Computed values

[r2SCAN+rVV10] Ti4HgPbC2 (P-6m2): N(E) within ~0.2 eV of EF = 0.351 states/eV per atom
[SevenNet-l3i5 (machine-learned potential)] PdNi (Pm-3m): mean atomic volume = 13.4 Å^3/atom
[SevenNet-0 (machine-learned potential)] BaCaNb2O6 (P4/mmm): isotropic shear modulus μ (Hill approximation) = 61.54 GPa, Hill Young's modulus EH = 164.9 GPa, stiffness matrix element C11 = 305.6 GPa, stiffness matrix element C12 = 105.8 GPa, stiffness matrix element C13 = 101.1 GPa, stiffness matrix element C33 = 314.2 GPa
[PBE+U] GaMnBa3O6 (R-3c): maximum local spin moment = 4.210 μ_B
[DFT (r2SCAN)] Sn6CuAu5 (P-3m1), +1.6% biaxial strain in the (0001) plane: N(E) within ~0.4 eV of EF = 0.327 states/eV per atom, strain energy per atom = 5.643 meV/atom, avg. in-plane stress (+ = tension) = 2.452 GPa
[DFT-PBEsol] α-B (R-3m), -3% uniaxial strain along [1-100] (remark: without LO-TO splitting): highest phonon wavenumber at q = 0 (without LO–TO splitting) = 1196 1/cm
[DFT-PBE] zinc-blende AlAs (F-43m), at 4 GPa (remark: without LO-TO splitting): highest phonon wavenumber at q = 0 (without LO–TO splitting) = 368 1/cm; vs experimental value: AlAs (zinc blende, F-43m) at ambient pressure: highest zone-centre phonon = 363 cm⁻¹ (Raman)
[DFT-PBEsol] PtCo2Nb (P4/mmm): unit-cell parameter a = 3.787 angstrom, length of lattice vector c = 3.583 angstrom, D_calc = 13.11 g cm⁻³, ⟨dNN⟩ = 2.607 angstrom, shortest center-to-vertex distance in the Pt coordination polyhedron = 2.607 angstrom, maximum first-shell bond length around platinum = 2.678 angstrom
[DFT-PBE] InPd (Pm-3m), +2% biaxial strain in the (001) plane: frequency of the lowest Γ-point optical mode (negative values denote imaginary frequencies) = 122.2 1/cm
[hybrid DFT (HSE06)] Au6CdZrSe6 (R3), -0.75% biaxial strain in the (0001) plane: theoretical Eg (direct) = 1.314 eV
[r2SCAN+rVV10] Ge2V2Te5 (P3m1) (remark: doubtful): N(E) within ~0.4 eV of EF = 0.571 states/eV per atom, spin polarization P close to the Fermi level = 75.93 %
[DFT-PBE] PtZr3Si4 (Pm): N(E) within ~0.2 eV of EF = 0.500 states/eV per atom